Calculated properties

FeCoNi3 (I4mm), (110) surface, 6.9 Å film by HISS → calculated E_gap 0.00 eV
AgAu5In4Sb4 (#2) by GGA-PBEsol → calculated E_gap 0.00 eV
MgCuO2 (#123) by PBEsol+D3 → calculated E_gap 0.00 eV
MgLa2IrO6, (010) slab, about 8 Å thick, with Se for the outermost O by r²SCAN → calculated E_gap 0.00 eV
(100) InBi3Te4 surface (#139), 16.0 Å film by HSE → calculated E_gap 0.00 eV
(110) Fe5Ir surface (#123), 7.9 Å film by HSE → calculated E_gap 0.00 eV
(11-20) KLaS2 surface (#166), 6.4 Å film by HSE → calculated E_gap 2.81 eV [experiment: KLaS2 (R-3m): optical gap 3.82 eV (at room temperature, from the photoluminescence excitation spectrum, on a lightly Eu-doped single crystal)]
CdHg3Se2S2 (#35) by HSE → calculated E_gap 0.49 eV